Computed values

Sr2Co2O5 (space group P4/mmm, tetragonal) by r2SCAN+U shifted to the HSE06 gap => static refractive index n(0) 2.25, electronic contribution to the dielectric constant 5.06, n at 589 nm 2.39, long-wavelength birefringence 0.035, refractive-index anisotropy at 589 nm 0.051, direct-transition absorption onset at α = 1 × 10⁴ cm⁻¹ 2.84 eV
Sr2Mg(BO3)2 (space group C2/m, monoclinic) by DFT (r2SCAN) => volume per atom 11.3 Å³ per atom; vs measured: volume 11.35 Å³/atom (113 K, diffraction)
copper(II) tantalate (space group P-1, triclinic) by DFT (r2SCAN) => bulk elastic modulus 114 GPa
Nb2PdTe5 (space group C2/m, monoclinic) by r2SCAN+rVV10 => formation energy -0.49 eV/atom